Simulation summary

Task: estimate the HSE06 result for HgInSBr [P3m1].
Answer: calculated energy gap 1.97 eV

Q: What does HSE06 give for C₈H₁₀F₂N₆O₃ [P-1]?
A: The calculated energy gap is 3.96 eV.

Q: What does HSE06 give for NaLi₃BaB₆O₁₂ [R-3]?
A: The calculated energy gap is 7.16 eV.

Q: What does HSE06 give for Ba3SnO4 [Pmn21]?
A: The calculated energy gap is 2.89 eV.

Q: What does r²SCAN+rVV10 give for Bi₂OSF₂ [Pmc2₁]?
A: The calculated energy gap is 2.78 eV.

Q: What does r²SCAN+rVV10 give for La₇SnCl₁₂ [R-3]?
A: The calculated energy gap is 0.00 eV.

Q: What does HSE06 give for Ba₂InTiTe₅ [Cmc2₁]?
A: The calculated energy gap is 1.42 eV.

Q: What does HSE06 give for AgBi₂SbS₅ [Cmc2₁]?
A: The calculated energy gap is 1.06 eV.

Task: estimate the r²SCAN result for AgBiS2 [C2/c].
Answer: calculated energy gap 1.33 eV
Experimentally, AgBiS2 (alloy, Fm-3m) has a band gap of 0.79 eV (photothermal deflection spectroscopy).

Task: estimate the HSE06 result for rankinite (Ca₃Si₂O₇).
Answer: calculated energy gap 6.17 eV

Q: What does r²SCAN give for Y₆C₂PTe₃ [C2/m]?
A: The calculated energy gap is 0.00 eV.

Q: What does HSE06 give for C₁₁H₁₉NO [P-1]?
A: The calculated energy gap is 3.99 eV.